r2SCAN+rVV10 gives trigonal Hg1 Ni2 Se3 (space group P-3m1) (remark: with most of the surface rearranged) a weighted surface energy γ̄ (Wulff shape) of 0.732 J m-2, a Wulff area ratio A_{hkl}/A_total for the dominant form of 35 %, a flatness of the equilibrium crystal habit of 1.88, a Wulff shape elongation of 1, a Wadell sphericity of the Wulff polyhedron of 0.88 and a nanoparticle formation energy (size 5 nm) of -0.236 eV atom⁻¹.

r2SCAN gives the (0001) surface of hexagonal C1 F1 Mg1 O3 Rb1 (space group P-62m) an ionization potential (IP) of 5.2 eV.

r2SCAN predicts that orthorhombic La3 Sn4 (space group Cmcm) has a net magnetization of 0.0 Bohr magnetons per atom.

r2SCAN gives monoclinic Ba2 Cl7 Ho1 (space group P21/c) a V/N of 28 Å^3/atom.

r2SCAN gives orthorhombic Co1 Pu3 (space group Cmcm) a shear elastic modulus of 22 GPa and a Young's modulus E of 57 GPa.

HSE06 predicts that orthorhombic Ba2 O3 Pt1 (space group Immm) has a calculated bandgap of 1.7 eV.

the study of a defect (r2SCAN+rVV10, against HSE06's band edges) predicts that Hg on Al's site in CuAu-ordered InAlAs2 (space group P-4m2) has a defect formation energy at mid-gap under the most favorable growth conditions of 0.48 eV.

RPBE gives the (10-1) surface of monoclinic Nb2 S1 Te2 (space group P21/m) (slab: large) a ΔE_H (RPBE) of 0.53 eV.

LDA against the same mixture relaxed again gives ZrIrZn (space group Cmcm) (compare: mixture) a LDA energy relative to the mixture of competing phases of -111 meV/atom.

r2SCAN predicts that wurtzite BP has a V/N of 12 Å^3/atom. As measured, BP (F-43m) has a volume of 11.68 Å³/atom (diffraction).

G0W0@r2SCAN (with r2SCAN's spin-orbit coupling added) gives monoclinic P1 Sb1 Sn1 Zn1 (space group Cc) a minimum vertical band gap from one-shot GW with spin-orbit coupling of 0.83 eV and a lowest direct bandgap relative to the fundamental bandgap (one-shot GW with spin-orbit interaction) of 0.00 eV.

HSEsol gives tetragonal Fe1 In31 O32 (space group I4mm) (remark: the magnetic order is undecided) a net magnetization of 0.1 Bohr magnetons per atom.